Computed values

Cu2HgGeSe3Te (Cm)
functional: PBEsol
E_form: -0.19 eV per atom

BaSrLuAsO6 (F-43m)
functional: DD-PBE0
calculated lowest direct bandgap: 5.953 eV

Sr2TiSnO6 (C2/m)
functional: HISS
calculated band gap E_g: 5.79 eV

Ti2CuNi3Al2 (P-4m2)
functional: HSE06
calculated band gap E_g: 0.00 eV

ZrIn6 (Fm-3m)
functional: HSE06
remark: doubtful: it includes the strain energy of another functional's geometry
E_form: -0.14 eV per atom

HgIn4Sb4S (R3m)
functional: SevenNet-0+D3(BJ) (machine-learned potential)
E_form: -0.08 eV per atom

Ca2Ag2SeTeF2 (P4mm), fixed Sr2Ag2SeTeF2 cell
functional: PBE0
lowest q = 0 optical phonon frequency ν_opt (minus sign if imaginary): 36.57 1/cm

RbYS2 (R-3m), under 0.5 GPa pressure
functional: PBEsol
remark: without LO-TO splitting
highest-frequency Γ mode without LO–TO splitting: 271 1/cm

manganese (Mn) (R-3m)
functional: LDA
V/N: 10.1 Å³/atom
expt.: Mn (I-43m): volume = 12.21 Å³/atom (298 K, diffraction)

Nb8Ag (I4/mmm), +1% biaxial strain in the (001) plane, other dimensions held
functional: PET-OMat-S (machine-learned potential)
lowest q = 0 optical phonon frequency ν_opt (minus sign if imaginary): 94.28 1/cm

In2B3P4As (R3m)
functional: r²SCAN+D3(BJ)
E_form: 0.04 eV per atom

V3Ni2 (I4/mmm), -1% uniaxial strain along [001]
functional: r2SCAN
strain averaged over the two transverse directions: 0.292 %